Q: What does r2SCAN, from the optical spectrum give for Ta4SiC2 in Cmcm?
A: The free-carrier plasma energy is 3.04 eV.

Task: estimate the r2SCAN result for Ni3GeS4 in C2.
Answer: E_f -0.41 eV atom⁻¹

Task: estimate the r2SCAN+rVV10 result for β-YSF.
Answer: volume 19.6 A^3/atom
Experimentally, it has a volume of 19.88 Å³/atom (diffraction).

Task: estimate the r2SCAN+DMFT at 600 K with no U on the anions, paramagnetic, at long wavelengths result for perovskite ScCrO3.
Answer: long-wavelength refractive index from DMFT 2.318